BiCrS₂Br₂ [Pmm2], two-dimensional crystal, 1L; vdW-DF2 (remark: doubtful: differences from other cells or methods may come from unequal k-meshes, smearings or other settings); density of states within about 0.2 eV of the Fermi level: 0.199 states/eV per atom
ordered GaP₀.₈As₀.₂(112̄0) [R3m], 7.8 Å thick film; r²SCAN; calculated smallest direct gap: 1.886 eV [expt.: GaP0.8As0.2 (alloy, F-43m): smallest direct gap 2.44 eV (polycrystal, 1e+17 carriers per cm³, 300 K, electroreflectance)]
metallic silver, slab model of the (111) surface, approximately 9 Å thick, with Pd on the outermost Ag sites; GGA-PBE; density of states within about 0.2 eV of the Fermi level: 0.536 states/eV per atom
In₃Ga₄P₇ [P1], Pb substitutional on In (site 2 of 3), 1 out of 6; GGA-PBEsol; substitution energy: 1.58 eV
lithium hexafluorophosphate [R3̄], neutral F vacancy, +3% biaxial epitaxial strain on (0001) (ordered-phase indexing), 32-atom simulation cell; MS2; calculated widest gap near the Fermi level: 3.290 eV; calculated gap between filled and empty levels: 2.481 eV
ordered Mg₀.₈Cd₀.₂O [Immm]; LDA; hole mass (harmonic mean over directions): 1.753 m_e; shear modulus (Hill average): 104.8 GPa; Young's modulus (Hill average): 260.7 GPa; Poisson's ratio (Hill average): 0.244; longitudinal speed of sound in a polycrystal: 7.967 km/s
ordered Ta₀.₅Nb₀.₅WO₄(010) [Cmmm], 3.5 Å thick film; GGA-PBE; calculated band gap: 0.00 eV
Ti6GaAl5 [C2/m], neutral Ga-on-Al antisite (site 1 of 3), 36-atom cell, from the pure elements; GGA-PBEsol; defect formation energy: -0.23 eV
SiSSe [P3m1]; PBEsol+D3(BJ); calculated band gap: 0.61 eV
rubidium bromide [P4/mmm], Se substitutional on Br, 12.5% Se doping, +1% biaxial strain in the (001) plane; LDA; lattice constant a: 4.007 Å; lattice constant c: 3.948 Å; mean distance from the doped site to its 8 nearest neighbours: 3.470 Å; change in volume per atom: -0.172 %
GeSi₂O₆ [C2]; rigid-ion Morse (force field); volume: 13.7 Å³ per atom
ScVTe₁₀ [Amm2]; PBE+D3(BJ); lattice constant a: 13.39 Å; lattice constant b: 3.863 Å; lattice constant c: 14.35 Å; density: 6.138 g/cm³; mean distance to the nearest neighbour: 2.829 Å; mean spacing of the layers: 7.174 Å
AgInTe2 [R3m], neutral In vacancy, 28-atom cell, from the pure elements; GGA-PBE; defect formation energy: 1.49 eV
CuAl₃(010) [C2/m], 4.2 Å thick film; GGA-PBEsol; work function: 4.44 eV
Mg5ZnO6 [Cmmm], (010) surface, 19.0 Å film; LDA; ionization potential: 4.52 eV
Sc2SeTe2, Ge substituting for Sc (3-fold site) in a sheet, 25% Ge; GGA-PBEsol; height between the outermost atoms: 6.894 Å; mean distance from the doped site to its 3 nearest neighbours: 2.560 Å; change in area per atom: -3.575 %
Sn₃Se₂Te(112̄0) [P3̄m1], 8.7 Å thick film; HSE06@PBE; calculated band gap: 1.15 eV
LiFeP [P4/nmm]; LDA; density of states within about 0.4 eV of the Fermi level: 0.517 states/eV per atom
InSb3Se3Te3, sheet; GGA-PBEsol (remark: doubtful); electron affinity: 4.85 eV
SiO2 [C2221]; Vashishta (force field); volume: 14.4 Å³ per atom [expt.: volume 15.08 Å³/atom (diffraction)]
ordered In₀.₈Ga₀.₂P [R3m], Si substitutional on P (site 4 of 5), Si doping level: 6.67%; GGA-PBEsol; calculated widest gap near the Fermi level: 0.654 eV; calculated gap between filled and empty levels: 0.000 eV [expt.: undoped In0.8Ga0.2P (alloy, F-43m): band gap 1.54 eV (single crystal, 300 K, direct, absorption)]
MgSiAs₂O₈ [Amm2], neutral H in an interstitial position, 24-atom simulation cell; r2SCAN+D3(BJ); net spin moment of the cell: 1 μB; largest spin moment on one atom: 0.225 μB
Mn₂Fe₂Co(010) [Cm], 4.8 Å thick film; GGA-PBEsol (remark: doubtful); net moment: 1.25 μB per atom
NbNO [C2/m]; GGA-PBEsol (remark: doubtful); hole mass (harmonic mean over directions): 1.757 m_e
Cu₂CdSnO₄(010) [C2/m], 8.1 Å thick film; GGA-PBEsol; surface energy: 0.89 J/m²
ordered Ga₀.₅Al₀.₅Te [P3m1]; PBE+D3(BJ); mean electron mass: 0.35 electron masses
IrCoSi₄(112̄0) [R3̄m], 3.9 Å thick film; GGA-PBEsol; work function: 4.93 eV
stannic sulfide(001) [Fd3̄m], 10.5 Å thick film; GGA-PBE; ionization potential: 6.00 eV [expt.: SnS2 (2H polytype, hexagonal layered, P-3m1): ionisation energy 6.44 eV (single crystal, (001) face, 300 K, XPS valence band and secondary electron cut-off)]
Sn₂GeS₂Se₄ [Cm]; PBE+D3(BJ) (remark: doubtful: the gap is so narrow that the bands may be inverted); hole mass (harmonic mean over directions): 1.119 m_e
rock-salt ZrC [Fm-3m], neutral C vacancy, 32-atom cell; GGA-PBEsol; density of states within about 0.4 eV of the Fermi level: 0.230 states/eV per atom
ReRuB₄ [P6̄m2], neutral B vacancy (site 1 of 2), 24-atom host supercell, chemical potentials taken from the elemental phases; LDA (remark: doubtful: it includes the strain energy of another functional's geometry); defect formation energy: 2.67 eV
ordered W₀.₅Mo₁.₅N [Imm2]; GGA-PBE; volume: 12.2 Å³ per atom